Computed values

DFT (PBEsol) predicts that Al1 As3 Fe2 O9 (Cmmm, No. 65) has a crystallographic density D$_{x}$ of 5.514 g/cm^3, a mean nearest-neighbour (NN) spacing of 1.908 Å, a cell length a of 5.358 Å, a b-axis lattice constant of 15.82 Å, a c of 3.607 Å and a mean distance between the arsenic site and the 12 closest atoms of 2.602 Å.
DFT (PBE) predicts that tantalum niobium carbide (TaNbC) (P3m1, No. 156) (P3m1-ordered, unlike-pair fraction 10%) has a crystallographic density D$_{x}$ of 11.27 g/cm^3, a mean nearest-neighbour (NN) spacing of 2.195 Å, a cell length a of 3.127 Å and a c of 24.88 Å.
r2SCAN meta-GGA gives Mg2 O6 Si1 Ti1 (R-3, No. 148) (R-3-ordered, unlike-pair fraction 100%) a crystallographic density D$_{x}$ of 3.856 g/cm^3, a mean nearest-neighbour (NN) spacing of 1.859 Å, a cell length a of 4.915 Å and a c of 27.24 Å.
DFT (PBE) predicts that intermetallic La$_{2}$Zn$_{17}$ (R-3m, No. 166) has a crystallographic density D$_{x}$ of 7.170 g/cm^3, a mean nearest-neighbour (NN) spacing of 2.672 Å, a cell length a of 9.140 Å, a c of 13.34 Å and a mean distance between the lanthanum site and the 19 closest atoms of 3.354 Å. Experimentally, it has a = 9.132, c = 13.334 Å (diffraction).
DFT (PBEsol) gives A15 Nb3Ga (Pm-3n) a crystallographic density D$_{x}$ of 8.631 g/cm^3, a mean nearest-neighbour (NN) spacing of 2.635 Å, a cell length a of 5.118 Å and a mean distance between the niobium site and the 14 closest atoms of 2.974 Å. When it is measured, a = 5.171 Å (experimental column of Table I).
DFT (PBEsol) predicts that MoAl3 (I4/mmm) has a crystallographic density D$_{x}$ of 4.946 g/cm^3, a mean nearest-neighbour (NN) spacing of 2.670 Å, a cell length a of 3.776 Å, a c of 8.331 Å and a mean distance between the molybdenum site and the 12 closest atoms of 2.764 Å.
DFT (PBEsol) gives Ga4PAs2Sb (R3m) a crystallographic density D$_{x}$ of 5.144 g/cm^3, a mean nearest-neighbour (NN) spacing of 2.440 Å, a cell length a of 4.049 Å, a c of 39.67 Å and a mean distance between the gallium site and the 4 closest atoms of 2.482 Å.
r2SCAN meta-GGA predicts that Au2In6Sn (P-3m1) (P3m1 order with 17% unlike pairs) has a crystallographic density D$_{x}$ of 8.580 g/cm^3, a mean nearest-neighbour (NN) spacing of 2.883 Å, a cell length a of 4.699 Å and a c of 24.32 Å.
DFT (PBE) predicts that Ba1 O6 S1 Sn1 (F-43m, No. 216) has a crystallographic density D$_{x}$ of 5.584 g/cm^3, a mean nearest-neighbour (NN) spacing of 1.881 Å, a cell length a of 7.702 Å and a mean distance between the tin site and the 6 closest atoms of 2.126 Å.
DFT (PBEsol) gives manganese titanium nitride (MnTiN$_{2}$) (P6$_{3}$/mmc, No. 194) (remark: not the ground state) a crystallographic density D$_{x}$ of 6.244 g/cm^3, a mean nearest-neighbour (NN) spacing of 2.034 Å, a cell length a of 2.889 Å, a c of 9.623 Å and a mean distance between the manganese site and the 6 closest atoms of 2.010 Å.
DFT (PBEsol) predicts that intermetallic TiWRh$_{2}$ (P4/mmm, No. 123) has a crystallographic density D$_{x}$ of 12.58 g/cm^3, a mean nearest-neighbour (NN) spacing of 2.709 Å, a cell length a of 2.780 Å, a c of 7.472 Å and a mean distance between the rhodium site and the 13 closest atoms of 2.810 Å.
DFT (PBE) predicts that vanadium molybdenum arsenide (VMoAs$_{2}$) (P-6m2, No. 187) has a crystallographic density D$_{x}$ of 7.732 g/cm^3, a mean nearest-neighbour (NN) spacing of 2.538 Å, a cell length a of 3.257 Å, a c of 13.87 Å and a mean distance between the arsenic site and the 6 closest atoms of 2.558 Å.
r2SCAN meta-GGA predicts that niobium titanium nitride (NbTi$_{4}$N$_{5}$) (R-3m, No. 166) has a crystallographic density D$_{x}$ of 6.049 g/cm^3, a mean nearest-neighbour (NN) spacing of 2.122 Å, a cell length a of 3.007 Å, a c of 37.28 Å and a mean distance between the niobium site and the 6 closest atoms of 2.210 Å.
DFT (PBEsol) predicts that zinc-blende gallium(III) arsenide (+2% biaxial strain parallel to (110)) has a crystallographic density D$_{x}$ of 5.141 g/cm^3, a mean nearest-neighbour (NN) spacing of 2.464 Å, a smallest first-neighbour distance of arsenic of 2.464 Å, a largest As–ligand distance in the first coordination shell of 2.488 Å and a strain along the (110) plane normal of -0.985 %. As measured, unstrained GaAs (cubic, F-43m) has a density of 5.3 g/cm³ (single crystal).
PBE+D3(BJ) gives ZrNBr (Pmmn) a crystallographic density D$_{x}$ of 4.793 g/cm^3, a mean nearest-neighbour (NN) spacing of 2.345 Å, a cell length a of 3.603 Å, a b-axis lattice constant of 4.108 Å, a c of 8.667 Å and a mean distance between the bromine site and the 2 closest atoms of 2.757 Å. Experimentally, it has a = 3.581, b = 4.116, c = 8.701 Å (diffraction, on the paper's own axes).
DFT (PBE) gives tetragonal La$_{2}$CoO$_{4}$ (I4/mmm, No. 139) (spins antiparallel between neighbouring (101) planes) a crystallographic density D$_{x}$ of 7.071 g/cm^3 and a mean nearest-neighbour (NN) spacing of 2.148 Å.